RPBE run on Cs₂SiF₆ (space group No. 225), at the lattice parameters of Rb₂SiF₆ finished: calculated minimum vertical band gap = 7.193 eV
PBE run on Mn₇Pt₁₅Zn₆ (space group No. 164) finished: highest spin moment of any atom = 3.830 μB
BLYP+D3(BJ) run on B₂NP (space group No. 187), at p = 3 GPa finished: electron effective mass = 0.12 m₀
MACE-MPA-0 (machine-learned potential) run on Na₂NbOsO₆ (space group No. 148) (remark: without LO-TO splitting) finished: highest optical phonon frequency at Γ = 836 cm^-1
PBE run on Na₃VAs₂Cl₂ (space group No. 42), at p = 0.5 GPa finished: cell volume per atom = 24.6 Å³ per atom
PBEsol run on ZrTiTaN₃ (space group No. 156) finished: N(E) within ~0.2 eV of E_F = 0.400 states/eV per atom
PBE run on Zr₂HfO₆ (space group No. 164), at p = 2.5 GPa (remark: without LO-TO splitting) finished: highest optical phonon frequency at Γ = 603 cm^-1
r²SCAN run on PdO (space group F-43m) (remark: doubtful: a missing or small moment may come from starting with too little spin, or none) finished: energy relative to the P42/mmc phase = 758.5 meV per atom
PBE run on AlB3P4 (space group P-43m) finished: cell volume per atom = 14.0 Å³ per atom
PBEsol run on TiV₂NbO₈ (space group No. 6) finished: distance from niobium to the closest atom in its first coordination shell = 1.840 Å, longest Nb bond length in the first coordination shell = 1.980 Å
PET-OMat-S (machine-learned potential) run on CoCuAl₂ (space group No. 187) finished: frequency of the lowest Γ-point optical mode (negative values denote imaginary frequencies) = 117.8 cm^-1
rev-vdW-DF2 run on GeReS₂Se₂ (space group No. 156) finished: cell volume per atom = 20.3 Å³ per atom
r²SCAN run on Ge₂ZrTiO₈ (space group No. 3), (001) plane strained biaxially by -0.75% finished: cell volume per atom = 11.6 Å³ per atom
PBEsol run on TaZrV2Si4 (space group Pmm2) finished: calculated band-gap energy = 0.00 eV
PBEsol run on Li2BiVO6 (space group P4/m) finished: cell volume per atom = 11.2 Å³ per atom
PBE run on SrSnO2 (space group R3m) finished: cell volume per atom = 19.3 Å³ per atom
PBE run on LaPbAlNbO₆ (space group No. 216) finished: a-axis length = 7.900 Å, calculated density = 7.571 g cm⁻³, mean distance to the closest neighbouring atom = 2.104 Å, distance from lanthanum to the closest atom in its first coordination shell = 2.794 Å, longest La bond length in the first coordination shell = 2.794 Å
PET-OMat-S (machine-learned potential) run on SmO (space group P63/mmc), at 12 GPa finished: H − H_B1 = 245.7 meV per atom
PET-OMat-S (machine-learned potential) run on Pb2Hg2SSe3 (space group Pm) (remark: without LO-TO splitting) finished: highest optical phonon frequency at Γ = 199 cm^-1
PBE+D3(BJ) run on Bi2Sb2Se3Te3 (space group Cm), +3% biaxial strain in the (001) plane finished: longest Bi bond length in the first coordination shell = 3.218 Å, lattice strain Δd/d_0 of the (001) planes = -2.556 %
rev-vdW-DF2 run on MoReSe4 (space group P-6m2) finished: a-axis length = 3.299 Å, unit cell dimension c = 12.87 Å, calculated density = 8.186 g cm⁻³, mean distance to the closest neighbouring atom = 2.537 Å
SCAN run on Sr₂HgOsO₆ (space group No. 225) finished: total magnetic moment per atom = 0.20 μ_B/atom
MACE-MPA-0 (machine-learned potential) run on Mn3Ni2AgP3 (space group Amm2), +1.6% biaxial strain in the (001) plane finished: cell volume per atom = 13.2 Å³ per atom
PET-MAD-S 1.6+D3(BJ) (machine-learned potential) run on Ba₃Sn₂As₄ (space group No. 14), [001] axis strained uniaxially by +1.2% finished: energy difference ΔE with respect to the unstrained lattice = 0.677 meV per atom, σ (uniaxial, tension positive) = 0.586 GPa
Stillinger-Weber (force field) run on Cd2SeTe (space group R3m) finished: cell volume per atom = 30.7 Å³ per atom
SevenNet-0+D3(BJ) (machine-learned potential) run on WSSe (space group No. 156), (0001) plane strained biaxially by +0.8% finished: energy difference ΔE with respect to the unstrained lattice = 1.873 meV per atom, average of the two in-plane principal stresses (tension taken as positive) = 1.974 GPa
PET-OMAD-S (machine-learned potential) run on Mg2GeO2Se2 (space group Cm), -1.5% uniaxial strain along [010] finished: cell volume per atom = 19.7 Å³ per atom
PBEsol+U run on NaAgCuF₄ (space group No. 7) finished: calculated band-gap energy = 1.39 eV
LDA run on KLi2BN2 (space group I4/mmm) finished: second-order elastic constant C13 = 41.15 GPa, second-order elastic constant C33 = 109.2 GPa, second-order elastic constant C44 = 19.34 GPa
PBEsol run on Hf3ZrO8 (space group Amm2), -2.4% uniaxial strain along [010] finished: harmonic mean of the directional hole effective masses = 1.129 m₀, energy difference ΔE with respect to the unstrained lattice = 5.131 meV per atom, σ (uniaxial, tension positive) = -6.161 GPa
PBEsol run on kesterite-type Cu₂ZnSnSe₄, (001) in-plane biaxial strain of +2.4%, no out-of-plane cell relaxation finished: calculated band-gap energy = 0.00 eV [experimental value: unstrained Cu2ZnSnSe4 (I-4): band gap 1.05 eV (single crystal, electrolyte electroreflectance)]
PBEsol run on LaTaO₄ (space group No. 13) finished: cell volume per atom = 13.6 Å³ per atom [experimental value: LaTaO4 (Cmc21): volume 13.63 Å³/atom (diffraction)]